DFT results

Ga3B2N5 (I-4m2), +3% shear strain between [001] and [110] | LAK | electron band mass: 0.33 m_0
Cd₂HgZnS₄ (cadmium mercury zinc sulfide) (P3m1), P3m1 order with 10% unlike pairs | DFT (PBEsol) | crystallographic density Dx: 5.465 g/cc | average nearest-neighbor distance: 2.450 angstrom | a: 4.038 angstrom | lattice parameter c: 26.64 angstrom
Ag₄Cu₅Sn₂Sb (silver copper tin antimonide) (Cm), -4.5% biaxial strain in the (001) plane | PBE+D3 | near-Fermi-level density of states (DOS, window half-width ≈ 0.4 eV): 0.291 states/eV per atom
RuSi₂ (ruthenium silicide) (I4/mmm) | SCAN | near-Fermi-level density of states (DOS, window half-width ≈ 0.2 eV): 0.558 states/eV per atom | mean Fermi speed: 5.310 10⁵ m/s
Mn₄P (manganese phosphide) (Pm3̄m) | HSE06 hybrid DFT (remark: not the ground state) | net magnetization: 3.07 μB per atom
Mo-Ag compound Mo₅Ag (P2/m), +2% uniaxial strain along [001] | EAM (force field) | E(ε) − E(0): 5.189 meV atom⁻¹ | uniaxial tensile stress (negative in compression): 5.163 GPa
high-temperature clinoenstatite (magnesium metasilicate), +1.5% biaxial strain in the (001) plane | r2SCAN meta-GGA | volume: 10.9 Å³ per atom [observed: unstrained MgSiO3 (Pbca): volume 10.39 Å³/atom (diffraction)]
hydrophilite (calcium dichloride), -1% biaxial strain in the (100) plane | DFT (PBEsol) | εs: 7.2 [observed: unstrained CaCl2 (deformed rutile, Pnnm): static permittivity 10.5]
CuFeP (P-62m), at 2 GPa | MACE-MPA-0 (machine-learned potential) | volume: 11.5 Å³ per atom
Au₄TiS₄ (gold titanium sulfide) (I4̄2m) | DFT (PBEsol) | formation enthalpy: -0.22 eV per atom
As1 Fe4 P1 (P4mm), +2.4% biaxial strain in the (001) plane | DFT (PBEsol) | volume: 11.9 Å³ per atom
Co-Ag-Cu compound Co₉Ag₂Cu (Pm), +3% shear strain between [100] and [010] | PET-OMat-S (machine-learned potential) | E(ε) − E(0): 2.162 meV atom⁻¹ | tangential stress: 1.900 GPa
V₄Ni₄SnSi₃ (vanadium nickel tin silicide) (P4̄3m), -1.6% uniaxial strain along [111] | DFT (PBE) | net magnetization: 0.32 μB per atom
TaTe2 (P63/mmc) | vdW-DF-C09 | minimum optical phonon frequency ω_min at the Γ point (imaginary modes negative): 29.90 cm-1
AgCu₂Br₃ (silver copper bromide) (I4̄m2) | GFN1-xTB (tight binding) | compression modulus: 46 GPa
Ta2NbN3 (R32), +1.6% biaxial strain in the (10-10) plane | SevenNet-l3i5 (machine-learned potential) (remark: without LO-TO splitting) | highest phonon wavenumber at q = 0 (without LO–TO splitting): 542 cm-1
HfPtS₄ (hafnium platinum sulfide) (P2/m), +2.4% biaxial strain in the (100) plane | PBE+D3(BJ) | longest center-to-vertex distance in the Pt coordination polyhedron: 2.442 angstrom | (100) out-of-plane strain: -2.133 %
rock-salt HfN (Fm-3m) | PBE+SOC | formation enthalpy: -1.65 eV per atom [observed: formation enthalpy -369.4 kJ/mol, or -1.914 eV/atom (NaCl type)]
Zn6S3SeTe2 (P3m1) | DFT-LDA (remark: doubtful: it includes the strain energy of another functional's geometry) | formation enthalpy: -0.65 eV per atom
Ga1 In1 Se1 Te1 (P4/mmm) | r2SCAN meta-GGA | volume: 25.8 Å³ per atom
C1 N4 Si2 (Aea2), +1.2% biaxial strain in the (001) plane | DFT (PBE) (remark: doubtful) | directional harmonic mean hole mass ⟨1/mh*⟩⁻¹: 1.944 m_0
In4 S1 Se2 Te1 (R3m), -2.25% biaxial strain in the (0001) plane | DFT-LDA (remark: doubtful: the gap is so narrow that the bands may be crossed or inverted) | calculated min. direct gap: 0.120 eV
Co-Fe compound Co₃Fe (C2/m) | DFT (PBEsol) | net magnetization: 1.81 μB per atom
Li₈TiO₆ (lithium titanium oxide) (R3̄) | DFT (PBEsol) | minimum optical phonon frequency ω_min at the Γ point (imaginary modes negative): 208.6 cm-1 | ⟨ε∞⟩: 3.785 | zero-frequency electronic refractive index (directional average): 1.946 | birefringence Δn (ne − no): 0.028
zinc silicon nitride (R3m) | DFT (PBEsol) | a: 3.058 angstrom | lattice parameter c: 15.49 angstrom | crystallographic density Dx: 4.822 g/cc | average nearest-neighbor distance: 1.779 angstrom
Bi1 Ge1 Sb3 Te7 (P3m1), -3% biaxial strain in the (11-20) plane | rev-vdW-DF2 | calculated band-gap energy: 0.00 eV
InBAsSb (R3m), at 2 GPa | DFT (PBEsol) | volume: 20.2 Å³ per atom
2H-barium manganese trioxide (P6₃/mmc), spins ferromagnetic | LAK | maximum local spin moment: 2.860 μ_B [observed: BaMnO3 (P63/mmc): ordered moment 1.31 μB (for Mn, 1.7 K, neutron powder diffraction)]
RuWO₅ (ruthenium tungsten oxide) (I4mm), at 6 GPa | DFT (PBEsol) | volume change: -5.116 %
RuCoPd2Si8 (P2/m), at 2.5 GPa | DFT (PBE) | near-Fermi-level density of states (DOS, window half-width ≈ 0.4 eV): 0.285 states/eV per atom
Hf₃Zr₂O₁₀ (hafnium zirconium oxide) (R3̄m), at 16 GPa | DFT (PBEsol) | volume change: -5.245 %
ZrTiN₂ (zirconium titanium nitride) (R3̄m) | r2SCAN meta-GGA | near-Fermi-level density of states (DOS, window half-width ≈ 0.2 eV): 0.393 states/eV per atom | mean Fermi speed: 6.746 10⁵ m/s | E − E(P6̄m2): -93.95 meV atom⁻¹